Simulation summary

| crystal | space group | functional | remark | result | experiment |
|---|---|---|---|---|---|
| hexagonal Os(0001)/rhombohedral PrAlO3(10-11) junction, fit 2 | - | r2SCAN+rVV10 | this method failed a lab check: work of separation | W_sep 1.10 J/m^2 | - |
| cubic Al(100)/monoclinic Ag2ZnSiO4(010) junction | - | r2SCAN+rVV10 | - | minimum distance across the interface d_min 1.82 Å; interface dipole -0.559 eV | - |
| cubic HgF2(111) on top of rhombohedral Al2O3(0001) | - | r2SCAN+rVV10 with HSE06 band edges | - | VBM of HgF2 relative to Al2O3 -0.402 eV; CBM of HgF2 relative to Al2O3 -6.11 eV | - |
| single-layer GaTe in contact with IrO2(110) | - | r2SCAN+rVV10 with HSE06 band edges | this method failed a lab check: a barrier's change between two contacts, against spectra | Schottky barrier to the conduction band 1.25 eV; Schottky barrier to the valence band 0.869 eV | - |
| interface of Zn0.1875Cd0.8125Se with Zn0.125Cd0.5Mg0.375S0.4375Se0.25Te0.3125 on a (001) Zn0.25Cd0.75Se substrate | - | HSE06 + SOC | - | CBM of Zn0.125Cd0.5Mg0.375S0.4375Se0.25Te0.3125 relative to Zn0.1875Cd0.8125Se 0.529 eV; VBM of Zn0.1875Cd0.8125Se relative to Zn0.125Cd0.5Mg0.375S0.4375Se0.25Te0.3125 -0.0562 eV; calculated band gap of Zn0.1875Cd0.8125Se 1.49 eV; calculated band gap of Zn0.125Cd0.5Mg0.375S0.4375Se0.25Te0.3125 1.96 eV | - |
| P63/mmc Ti(0001) on Pnma SrCaGe(100) | - | r2SCAN+rVV10 with HSE06 band edges | this method failed a lab check: a barrier's change between two metals on one substrate | Schottky barrier to the conduction band 0.0653 eV; Schottky barrier to the valence band 0.791 eV | - |
| interface of In0.3125Ga0.6875As0.3125Sb0.6875 with GaSb on a (001) GaSb substrate | - | HSE06 + SOC | - | VBM of In0.3125Ga0.6875As0.3125Sb0.6875 relative to GaSb -0.100 eV; calculated band gap of GaSb 0.589 eV | - |
| tetragonal HgCdTe2(100) [zincblende (110)] on top of tetragonal InGaP2(112) [zincblende (110)] | - | r2SCAN+rVV10 with HSE06 band edges | - | VBM of HgCdTe2 relative to InGaP2 0.276 eV; CBM of HgCdTe2 relative to InGaP2 -1.07 eV | - |
| tetragonal TaO2(110)/cubic GeTe(111) | - | r2SCAN+rVV10 with HSE06 band edges | this method failed a lab check: a barrier's change between two metals on one substrate | Schottky barrier to the conduction band 0.567 eV; Schottky barrier to the valence band -0.286 eV | - |
| cubic TiRu(100)/trigonal CaMg2Bi2(10-11) junction | - | r2SCAN+rVV10 | - | minimum distance across the interface d_min 2.53 Å; interface dipole 0.794 eV | - |
| hexagonal Zr(10-10)/orthorhombic CdP2(010), fit 2 | - | r2SCAN+rVV10 with HSE06 band edges | this method failed a lab check: a barrier's change between two metals on one substrate | Schottky barrier to the conduction band 0.828 eV; Schottky barrier to the valence band 1.29 eV | - |
| tetragonal Ti4O5(101)/tetragonal Ba4Sb2O(101) junction | - | r2SCAN+rVV10 | this method failed a lab check: work of separation | W_sep 1.56 J/m^2 | - |
| PdSe2 on HfS2 | - | r2SCAN+rVV10 with HSE06 band edges | - | CBM of PdSe2 relative to HfS2 1.08 eV | - |
| Zn4Se3S | R3m | r2SCAN meta-GGA | - | bulk modulus B 68 GPa | - |
| tetragonal NbP(001)/tetragonal SrO2(001) | - | r2SCAN+rVV10 with HSE06 band edges | this method failed a lab check: a barrier's change between two metals on one substrate | Schottky barrier to the conduction band 3.89 eV; Schottky barrier to the valence band 0.817 eV | - |
| Sc3CuSi2 | Pnma | r2SCAN meta-GGA | - | r2SCAN work of adhesion to Ni(001) 3.54 J/m^2 | - |
| interface of In0.3125Ga0.6875As0.25Sb0.75 with GaAs0.3125Sb0.6875 on a (001) GaAs0.3125Sb0.6875 substrate | - | HSE06 + SOC | - | CBM of GaAs0.3125Sb0.6875 relative to In0.3125Ga0.6875As0.25Sb0.75 0.0681 eV; VBM of In0.3125Ga0.6875As0.25Sb0.75 relative to GaAs0.3125Sb0.6875 0.169 eV; calculated band gap of In0.3125Ga0.6875As0.25Sb0.75 0.368 eV; calculated band gap of GaAs0.3125Sb0.6875 0.605 eV | - |
| Cc Cu2SiS3(010) on Fm-3m K2O(110) | - | r2SCAN+rVV10 | - | W_sep 1.56 J/m^2; minimum distance across the interface d_min 1.59 Å; interface dipole 2.57 eV | - |
| cubic Fe3Si(100)/tetragonal PbTiO3(100) junction | - | r2SCAN+rVV10 | - | minimum distance across the interface d_min 1.90 Å; interface dipole 0.0245 eV | - |
| monoclinic Pt5Se4(001)/tetragonal Hf2Ge(211) junction | - | r2SCAN+rVV10 | - | W_sep 2.49 J/m^2; minimum distance across the interface d_min 2.39 Å; V_CPD 1.22 eV | - |
| cubic Au(111)/cubic Yb(111) junction | - | r2SCAN+rVV10 | - | W_sep 3.01 J/m^2; minimum distance across the interface d_min 2.76 Å | - |
| cubic RuAl(100)/tetragonal BaTe3(100) junction | - | r2SCAN+rVV10 | - | minimum distance across the interface d_min 2.52 Å; interface dipole -0.745 eV | - |
| a-AlBO3 on top of GaN | - | r2SCAN meta-GGA | a learned potential made the glass | density of the dielectric 2.27 g/cm^3; gate dielectric optical permittivity ε_opt 2.31 | - |
| cubic PbSe(100)/cubic InP(100) junction, fit 2 | - | r2SCAN+rVV10 | - | W_sep 0.838 J/m^2; minimum distance across the interface d_min 2.89 Å; interface dipole -0.240 eV | - |
| tetragonal BaZrN2(001) on top of cubic ZnAl2O4(100) | - | r2SCAN+rVV10 with HSE06 band edges | - | VBM of BaZrN2 relative to ZnAl2O4 3.44 eV; CBM of BaZrN2 relative to ZnAl2O4 -0.619 eV | - |
| Ir3Hf/a-ZrO2 | - | r2SCAN with HSE06 band edges | a learned potential made the glass; doubtful | Schottky barrier to the valence band 3.47 eV | - |
| monolayer ZrNI stacked on monolayer SnSe2 | - | HSE06 with r2SCAN's spin-orbit shift | - | calculated band gap of SnSe2 1.45 eV; calculated band gap of ZrNI 1.17 eV | - |
| interface of β-Ga2O3 with β-Al1.5In0.5O3 on a (001) β-Ga2O3 substrate | - | a dielectric-dependent hybrid + SOC | this method failed a lab check: barrier for holes | VBM of β-Ga2O3 relative to β-Al1.5In0.5O3 0.254 eV | - |
| monolayer CH stacked on monolayer BiOI | - | r2SCAN+rVV10 with HSE06 band edges | unreliable, as it has next to no gap | CBM of CH relative to BiOI 3.40 eV | - |
| cubic Au(111)/tetragonal BaSe3(100) junction | - | r2SCAN+rVV10 | this method failed a lab check: work of separation | W_sep 0.817 J/m^2 | - |
| Au(111)/LaAlO3(10−10) (rhombohedral perovskite structure) | - | r2SCAN+rVV10 | this method failed a lab check: a work of adhesion's change between two substrates | W_sep 0.790 J/m^2; work of adhesion (capped at twice the metal surface energy) 0.785 J/m^2; wetting angle 111 degrees | - |
| anti-rutile Ti2N | - | r2SCAN meta-GGA | - | V/N 12 Å3/atom | volume 12.37 Å³/atom (diffraction) |